DFT results

[PBE+D3] AlB3N4 (space group R3m, #160): hole mass (harmonic mean over directions) = 0.916 m_e
[MACE-MPA-0 (machine-learned potential)] CaO4SrTi (space group I4mm, #107): lowest optical phonon at the zone centre (negative if imaginary) = -29.43 cm⁻¹
[DFT-LDA] Ga3InSe4 (space group P3m1, #156), -1.5% (0001) biaxial strain: lowest optical phonon at the zone centre (negative if imaginary) = 23.15 cm⁻¹
[MACE-MPA-0 (machine-learned potential)] AlBInN3 (space group P21, #4), uniaxially strained by -3.6% along [010]: energy relative to the unstrained cell = 9.043 meV/atom, uniaxial stress, positive in tension = -8.043 GPa
[MACE-MPA-0 (machine-learned potential)] AuCuSnBi (space group P2/m): shear modulus (Hill average) = 18.91 GPa, Young's modulus (Hill average) = 51.85 GPa, Poisson's ratio (Hill average) = 0.371, longitudinal speed of sound in a polycrystal = 2.938 km/s, transverse speed of sound in a polycrystal = 1.331 km/s, elastic Debye temperature = 157.4 K
[DFT (PBEsol)] AsTe (space group Fm-3m): volume = 24.9 Å³ per atom
[bond-order (force field)] Cd4SeTe3 (space group P3m1, #156): volume = 32.3 Å³ per atom
[DFT (PBE)] GeIn2STe3, two-dimensional crystal, in the unit cell of GeAs2STe3: density of states within about 0.2 eV of the Fermi level = 0.292 states/eV per atom
[HSE06@PBE] PtS4Se2W2 (space group Cm, #8): calculated band gap = 0.81 eV
[r2SCANh] Ge5Si (space group P-3m1), -2% biaxial strain in the (0001) plane: calculated smallest direct gap = 0.997 eV
[SevenNet-0 (machine-learned potential)] Al2O3STl2 (space group R-3m, #166): bulk modulus = 69 GPa
[PBE+D3(BJ)] indium(II) telluride (InTe) (space group P63/mmc, #194) (remark: doubtful: the gap is so narrow that the bands may be inverted): mean electron mass = 0.25 electron masses [measured: InTe (tetragonal, I4/mcm): electron mass = 0.09 m_e]
[DFT (PBEsol)] CrPbSTe (space group R3m) (remark: not the ground state): density of states within about 0.2 eV of the Fermi level = 0.454 states/eV per atom, mean Fermi velocity = 4.968 10⁵ m/s, spin polarisation near the Fermi level = 36.60 %, largest spin moment on one atom = 2.720 μB
[DFT (r2SCAN)] carborundum (SiC) (space group Pmma, #51), at 2 GPa: volume = 10.5 Å³ per atom [measured: SiC (27-layer polytype, R3m) at ambient pressure: volume = 10.34 Å³/atom (diffraction)]
[GW (G₀W₀@PBEsol)] cubic perovskite calcium metastannate (space group Pm-3m, #221): calculated smallest direct gap = 4.424 eV
[r2SCAN+rVV10] Ge3Si11 (space group Imm2), at 1.5 GPa: hole mass (harmonic mean over directions) = 0.198 m_e
[DFT-LDA] Co5Cu (space group P-6m2, #187), +3% (0001) biaxial strain: density of states within about 0.2 eV of the Fermi level = 0.853 states/eV per atom, spin polarisation near the Fermi level = -57.95 %, largest spin moment on one atom = 1.602 μB
[PBE+D3(BJ)] diantimony tritelluride (Sb2Te3) (space group R-3m, #166), uniaxially strained by -1.5% along [11-20] (remark: without LO-TO splitting): top optical phonon = 170 cm⁻¹ [measured: unstrained Sb2Te3 (rhombohedral, R-3m): highest zone-centre phonon = 165 cm⁻¹ (Raman spectroscopy)]
[DFT (PBEsol)] Fe2SSe (space group P-6m2), at 4 GPa: density of states within about 0.2 eV of the Fermi level = 0.966 states/eV per atom, mean Fermi velocity = 2.619 10⁵ m/s
[HSE06@PBE] CdMgSe2 (space group P3m1, #156): calculated smallest direct gap = 2.110 eV
[DFT (PBEsol)] aluminium arsenide (AlAs) (remark: without LO-TO splitting): top optical phonon = 353 cm⁻¹ [measured: highest zone-centre phonon = 363 cm⁻¹ (zinc blende, Raman)]
[MACE-MPA-0 (machine-learned potential)] Co3Mg2O5 (space group Imm2, #44): bulk modulus = 140 GPa
[DFT (PBE)] SnGe2O6 (space group C222): mean electron mass = 0.38 electron masses
[DFT (PBEsol)] GeSe, sheet: mean in-plane Young's modulus of the sheet = 47.38 N/m